Calculated properties

GGA-PBE gives h-MgO a theoretical bandgap of 3.3 eV. Experiment gives MgO (Fm-3m) a band gap of 7.83 eV. GLLB-SC predicts that ordered Ga$_{1.5}$Al$_{0.5}$O$_{3}$ [Cm] (-0.75% biaxial strain in the (010) plane) has a theoretical lowest direct bandgap of 5.388 eV. In experiments on Ga1.5Al0.5O3 (alloy, monoclinic beta, C2/m), the band gap is 5.15 eV (film, XPS energy loss onset). GGA-PBE predicts that Al$_{2}$CuNi [P2/m] (-0.5% biaxial strain in the (001) plane) has a mean density of states in a window of roughly ±0.2 eV centred on E$_{F}$ of 0.356 states/eV per atom and a mean magnitude of the group velocity on the Fermi surface of 6.760 10⁵ m/s. RPBE gives L10 NiPt [P4/mmm] a V/N of 14 A^3/atom. MACE-MPA-0 (machine-learned potential) predicts that Ni [I4/mmm] has a highest zone-center phonon frequency of the computed cell of 267.6 cm⁻¹. LDA (VWN) gives Pt$_{3}$Ta [Pmmn] (-3% biaxial strain in the (001) plane) a theoretical bandgap of 0.0 eV. HSE06@PBE predicts that Ba3HfSn2O9 [P4/mmm] (on the lattice of Sr3HfSn2O9) has a theoretical lowest direct bandgap of 4.050 eV. rev-vdW-DF2 gives TiMo3S4Se4 [Pmm2] (+3% biaxial strain in the (010) plane) a V/N of 20 A^3/atom. GGA-PBEsol gives C$_{4}$NbZr$_{3}$ [R$\bar{3}$m] (+2% biaxial strain in the (0001) plane) a mean density of states in a window of roughly ±0.2 eV centred on E$_{F}$ of 0.279 states/eV per atom, an energy relative to the unstrained structure of 15.40 meV per atom and a ⟨σ$_{∥}$⟩ (tension positive) of 9.946 GPa. GGA-PBEsol predicts that AuHf$_{2}$ [I4/mmm] (-1.5% uniaxial strain along [100]) has a V/N of 20 A^3/atom. When unstrained AuHf2 (I4/mmm) is measured, the volume is 20.19 Å³/atom (diffraction). GGA-PBE predicts that Cr$_{2}$CuGaSe$_{6}$ [R3] (-0.5% uniaxial strain along [0001]) has a magnetic moment of 0.4 μB/atom. GGA-PBEsol predicts that AgAl [Pm] (+3% biaxial strain in the (001) plane, other dimensions held) has a mean density of states in a window of roughly ±0.2 eV centred on E$_{F}$ of 0.300 states/eV per atom, an energy relative to the unstrained structure of 19.68 meV per atom and a ⟨σ$_{∥}$⟩ (tension positive) of 6.034 GPa. r2SCAN+rVV10 gives In$_{2}$NP [P$\bar{3}$m1] a V/N of 17 A^3/atom. SCAN predicts that Ge$_{5}$Mo$_{3}$Sn$_{2}$ [I$\bar{4}$m2] has a mean density of states in a window of roughly ±0.2 eV centred on E$_{F}$ of 0.730 states/eV per atom. EAM (force field) predicts that CuTi [P4/nmm] (-4.5% biaxial strain in the (001) plane, other dimensions held) (remark: without LO-TO splitting) has a maximum zone-center phonon frequency (no LO-TO splitting) of 316 cm⁻¹. LDA predicts that AlGaO$_{3}$ [R3c] (+2.4% biaxial strain in the (0001) plane) has an electron effective mass m* of 0.33 m0.